Computed values

PbHg5S6 [P3m1] / DFT-PBEsol (remark: doubtful) / volume: 26.8 Å^3/atom
monoclinic C<sub>6</sub>H<sub>7</sub>NO<sub>3</sub> [P2<sub>1</sub>/m, #11] / PET-OMAD-S+D3(BJ) (machine-learned potential) / volume: 9.0 Å^3/atom [lab value: volume 9.54 Å³/atom (200 K, diffraction)]
beta-bismuth sesquioxide / DFT-PBEsol / volume: 16.8 Å^3/atom [lab value: volume 16.91 Å³/atom (diffraction)]
hexagonal C40 titanium disilicide, at 1.5 GPa / DFT-PBEsol / volume: 13.7 Å^3/atom [lab value: TiSi2 (Fddd) at ambient pressure: volume 14.14 Å³/atom (diffraction)]
tetragonal Hf-Ti-Zr-Ga compound HfTiZr<sub>4</sub>Ga<sub>4</sub> [P4/m, #83] / PET-OMat-S (machine-learned potential) / volume: 19.5 Å^3/atom
monoclinic Al<sub>5</sub>BNP<sub>3</sub>As<sub>2</sub> [Pm, #6], +2% biaxial strain in the (100) plane / hybrid DFT (HSE06) / volume: 18.1 Å^3/atom
tetragonal Zr-Ti-Co-Ag compound Zr<sub>5</sub>Ti<sub>3</sub>Co<sub>2</sub>Ag<sub>6</sub> [I4mm, #107], at 2.5 GPa / DFT-PBEsol / volume: 16.8 Å^3/atom
rhombohedral Sr-La-Pd compound SrLa<sub>2</sub>Pd<sub>9</sub> [R-3m, #166], at 12 GPa / DFT (r2SCAN) / volume: 17.8 Å^3/atom
tetragonal Nb-Ru-Mo compound NbRuMo<sub>6</sub> [P4/mmm, #123] / PET-OMat-S (machine-learned potential) / volume: 15.9 Å^3/atom
hexagonal Bi<sub>2</sub>Si<sub>3</sub>O<sub>9</sub> [P6<sub>3</sub>/m, #176], +2.4% uniaxial strain along [1-100] / DFT-PBEsol / volume: 13.9 Å^3/atom
orthorhombic Ti<sub>4</sub>Si<sub>3</sub>O [Cmmm, #65] / hybrid DFT (HSE06) / volume: 14.7 Å^3/atom
FePSe [P21/c], -0.75% uniaxial strain along [001] / DFT (r2SCAN) / volume: 14.3 Å^3/atom
orthorhombic Co-Rh-Ni-Al compound Co<sub>2</sub>RhNi<sub>2</sub>Al<sub>5</sub> [Amm2, #38], +1% biaxial strain in the (010) plane / DFT (r2SCAN) / volume: 12.1 Å^3/atom
rhombohedral La-Ag-Pb-Ga compound La<sub>4</sub>Ag<sub>2</sub>PbGa [R-3m, #166], +2.4% uniaxial strain along [11-20] / DFT (r2SCAN) / volume: 28.9 Å^3/atom
cubic CH<sub>4</sub> (methane) [I-43m, #217], at 1 GPa / rVV10 (remark: doubtful: two programs disagree under rVV10) / volume: 7.9 Å^3/atom
MgCd3Zn2S6 [P3m1], -2% biaxial strain in the (11-20) plane / hybrid DFT (HSE06) / volume: 22.7 Å^3/atom
monoclinic In<sub>5</sub>GaP<sub>4</sub>Sb<sub>2</sub> [Pm, #6] / BEEF-vdW / volume: 29.0 Å^3/atom
Lu5TiZn6 [Immm] / r2SCAN+D3(BJ)-ATM / volume: 19.5 Å^3/atom
rhombohedral cesium potassium gold phosphide (Cs<sub>3</sub>K<sub>2</sub>AuP<sub>2</sub>) [R-3m, #166] / DFT (r2SCAN) / volume: 34.8 Å^3/atom
Ag2SbInSe4 [Ama2] / MACE-MPA-0 (machine-learned potential) / volume: 30.5 Å^3/atom
monoclinic AuSbSe [C2/m, #12], at 6 GPa / DFT (r2SCAN) / volume: 23.2 Å^3/atom
Sr2Pd3ZnGe4 [P-4m2], -1% uniaxial strain along [001] / DFT (r2SCAN) / volume: 19.8 Å^3/atom
hexagonal Zr-Ir-Rh-Al compound Zr<sub>3</sub>Ir<sub>2</sub>RhAl<sub>3</sub> [P-62m, #189] / PET-MAD-S 1.6 (machine-learned potential) / volume: 17.2 Å^3/atom
tetragonal Al<sub>2</sub>GeO<sub>2</sub> [I4/mmm, #139] / DFT (r2SCAN) / volume: 13.4 Å^3/atom